Calculated properties

MACE-MPA-0 (machine-learned potential) predicts that KNa2PS4 (I-42m) has an elastic stiffness constant C44 of 9.93 GPa, a Hill-averaged Poisson ratio of 0.321, a longitudinal sound velocity vl (polycrystalline) of 4.239 km/s, a shear sound speed (polycrystalline) of 2.178 km/s and a Debye temperature from elastic constants of 246.1 K. LDA predicts that Cl2N2SnTi (Pmm2, No. 25) (remark: doubtful) has a CBM effective mass of 0.75 mₑ. PET-OMat-S (machine-learned potential) gives In3GaSb4 (P-43m) (remark: without LO-TO splitting) a highest phonon wavenumber at q = 0 (without LO–TO splitting) of 179 1/cm. HSE06 predicts that AlN2Sc (P3m1, No. 156) (uniaxial [0001] strain of -0.75%) has a theoretical min. direct gap of 4.576 eV. LDA gives NbPtS2Se2 (C2/m, No. 12) (remark: doubtful: it includes the strain energy of another functional's geometry) an E_f of -0.53 eV per atom. HSE06@PBE predicts that Li2NbO6Ta (R3, No. 146) (constrained to the Li2NbBiO6 lattice) has a theoretical min. direct gap of 6.054 eV. RPBE+SOC predicts that AlMo3Nb3Pt (R3, No. 146) (uniaxial [0001] strain of -2%) has a DOS within ~0.2 eV of EF of 1.133 states/eV per atom. MACE-MPA-0+D3(BJ) (machine-learned potential) predicts that AlB5N6 (Amm2, No. 38) has an E_f of -1.09 eV per atom. PBEsol gives fluorite-type BaCl2 (uniaxial [001] strain of +1.5%) a direction-averaged hole mass mh (harmonic mean) of 1.120 mₑ, an E(ε) − E(0) of 0.823 meV per atom and a σ (uniaxial, tension positive) of 0.650 GPa. In the lab, LaMg (Pm-3m) shows a volume of 31.05 Å³/atom (diffraction). AM05 predicts that B2 LaMg has a mean atomic volume of 30.2 Å³/atom. PBEsol predicts that Ge3Si (P3m1, No. 156) (uniaxial [11-20] strain of +3.6%) has a strain averaged over the two transverse directions of -0.735 %. mBJ gives Al3PAsSb (P3m1) (+2.25% shear strain between [0001] and [11-20]) a theoretical VBM–CBM gap of 1.10 eV. MACE-MPA-0 (machine-learned potential) predicts that Ge4SSe3 (Pm-3m, No. 221) has an E_f of -0.21 eV per atom. Stillinger-Weber (force field) gives CdHgSTe (P3m1) (-1.5% biaxial strain in the (0001) plane, other dimensions held) an E(ε) − E(0) of 4.832 meV per atom and an average of the two in-plane principal stresses (tension taken as positive) of -1.809 GPa. As measured, BN (hexagonal (layered), P63/mmc) has a smallest direct gap of 6.42 eV (film, 300 K, photocurrent excitation spectroscopy). GFN1-xTB (tight binding) gives BN (Fmm2, No. 42) (-3% [010] uniaxial strain, lateral dimensions fixed) a theoretical min. direct gap of 3.823 eV. optB88-vdW predicts that AsGaInP (Pm, No. 6) (+2.4% biaxial strain parallel to (100)) has a mean atomic volume of 25.9 Å³/atom. r2SCAN gives Ba2PbSnO6 (P4/mmm) (-0.5% biaxial strain in the (001) plane) an E(ε) − E(0) of 0.853 meV per atom and an average of the two in-plane principal stresses (tension taken as positive) of -1.500 GPa. PBEsol predicts that PtTiSi (F-43m) has a ρ of 9.295 g/cm3, a mean nearest-neighbour (NN) spacing of 2.505 Å, an a of 5.786 Å and an average distance from the Ti site to its 4 nearest neighbors of 2.505 Å. PBEsol predicts that C2N2NbTa7 (Pm, No. 6) (-3.6% biaxial strain parallel to (010)) has a theoretical VBM–CBM gap of 0.00 eV. LDA gives Ge9Si (R3m, No. 160) (remark: doubtful: the gap is so narrow that the bands may be inverted) a CBM effective mass of 0.02 mₑ. PET-OMat-S (machine-learned potential) gives Ga2ScInO6 (R3) (-1% biaxial strain in the (0001) plane) a mean atomic volume of 11.2 Å³/atom. RPBE gives cotunnite-type H2Sr (-3.6% biaxial strain parallel to (001)) (remark: doubtful) a direction-averaged hole mass mh (harmonic mean) of 2.608 mₑ. PBE+D3 predicts that O4SiSn (Cmmm, No. 65) (+2% biaxial strain parallel to (001)) (remark: without LO-TO splitting) has a highest phonon wavenumber at q = 0 (without LO–TO splitting) of 764 1/cm. As measured, NY (Fm-3m) has a smallest direct gap of 1.45 eV (powder, optical absorption edge). r2SCAN gives NY (P6_3/mmc, No. 194) (starting from the NiAs-type structure) a theoretical min. direct gap of 0.680 eV.